HSE06 hybrid DFT run on SrB2S4(120) slab [P2_1/c], 2 S termination above SrS, from the bulk band edges finished: electron affinity = 2.19 eV
r2SCAN meta-GGA run on YVO2(SeO3)2(110) slab [Aem2], O termination above O and O, from the bulk band edges finished: electron affinity = 5.57 eV
r2SCAN meta-GGA run on M'-LuTaO4 [P2/c], (11-1) surface, ending in O over O, O and TaO, from the bulk band edges finished: electron affinity = 3.08 eV
HSE06 hybrid DFT run on ordered GeSe0.75S0.25(001) slab [P-1], Ge termination above Ge and 2 Se, from the bulk band edges finished: electron affinity = 3.56 eV
HSE06 hybrid DFT run on HfZrO4 [P-1], (1-11) surface, ending in O over O and O, from the bulk band edges finished: electron affinity = 2.48 eV
r2SCAN meta-GGA run on Ag2SnGeS4(010) slab [Pmn2_1], 2 S termination above 2 Ag, from the bulk band edges finished: electron affinity = 3.91 eV
r²SCAN+rVV10 run on dithallium tritelluride (Tl2Te3) [C2/c], (10-1) face, Te termination above Tl, from the bulk band edges finished: electron affinity = 4.05 eV
HSE06 hybrid DFT run on C7H6CuMo2N4O7 [P-1], (011) surface, ending in O (out of OH2) over 2 H (out of OH2) and N, from the bulk band edges finished: electron affinity = 4.99 eV
r2SCAN meta-GGA run on plutonium trichloride (PuCl3) [P6_3/m], (10-10) face, Cl termination above Cl and Pu, from the bulk band edges finished: electron affinity = 5.52 eV
HSE06 hybrid DFT run on potassium hexafluoromanganate(IV) (K2MnF6) [Fm-3m], (110) face, 2 F termination above K2MnF2, from the bulk band edges finished: electron affinity = 4.53 eV
r2SCAN meta-GGA run on MgAu2F8(001) slab [P2_1/c], F termination above F and Au, from the bulk band edges finished: electron affinity = 6.84 eV
r²SCAN+rVV10 run on AgMg2AlTe4(110) slab [I-42m], AgAlTe2 termination above Te, from the bulk band edges finished: electron affinity = 3.47 eV
HSE06 hybrid DFT run on CdBeO2(110) slab [I-42d], O termination above CdBe, from the bulk band edges finished: electron affinity = 3.92 eV
HSE06 hybrid DFT run on C12H8Cl2CoN4S2(100) slab [P-1], a half layer of H termination above CH (out of C2HS), Cl, a half layer of C, CS, H, C, N, HN, C, C, Co, C, C, HN, N, C, H, H, CS, Cl, 2 C, Cl, H, C, C2HS, 2 C, N, 2 H and CHN, from the bulk band edges finished: electron affinity = 2.97 eV
r2SCAN meta-GGA run on yttrium scandate (YScO3) [Ibca], (011) face, O termination above YO, from the bulk band edges finished: electron affinity = 0.96 eV
r²SCAN+rVV10 run on α-GeSe [Pnma], (001) surface, ending in Ge over Se, from the bulk band edges finished: electron affinity = 3.73 eV; vs experiment: GeSe (Pnma): electron affinity 4.27 eV (ionisation energy less the band gap)
r2SCAN meta-GGA run on Cu2ScO4(101) slab [I4_1/a], O termination above O and 3 Cu, from the bulk band edges finished: electron affinity = 6.46 eV
HSE06 hybrid DFT run on Ba3Fe2O6(001) slab [I4/mmm], O termination above Ba, from the bulk band edges finished: electron affinity = 1.33 eV
r2SCAN meta-GGA run on Ag4(SO4)Te(100) slab [P2_13], 2 O termination above Ag, from the bulk band edges finished: electron affinity = 5.13 eV
HSE06 hybrid DFT run on triclinic bismuth niobate(011) slab, O termination above O, O and Nb, from the bulk band edges finished: electron affinity = 4.58 eV
r²SCAN+rVV10 run on ordered BaSe0.5S0.5(10-14) slab [R-3m], Ba2SeS termination above Ba2SeS, from the bulk band edges finished: electron affinity = 2.22 eV
r2SCAN meta-GGA run on Ag3PdF7(100) slab [Cm], 2 F termination above F, from the bulk band edges finished: electron affinity = 6.38 eV
r2SCAN meta-GGA run on chalcopyrite copper aluminum diselenide(102) slab, CuAlSe2 termination above CuAlSe2, from the bulk band edges finished: electron affinity = 3.85 eV
HSE06 hybrid DFT run on Ag2PdO2(001) slab [Immm], AgO termination above Pd, from the bulk band edges finished: electron affinity = 4.33 eV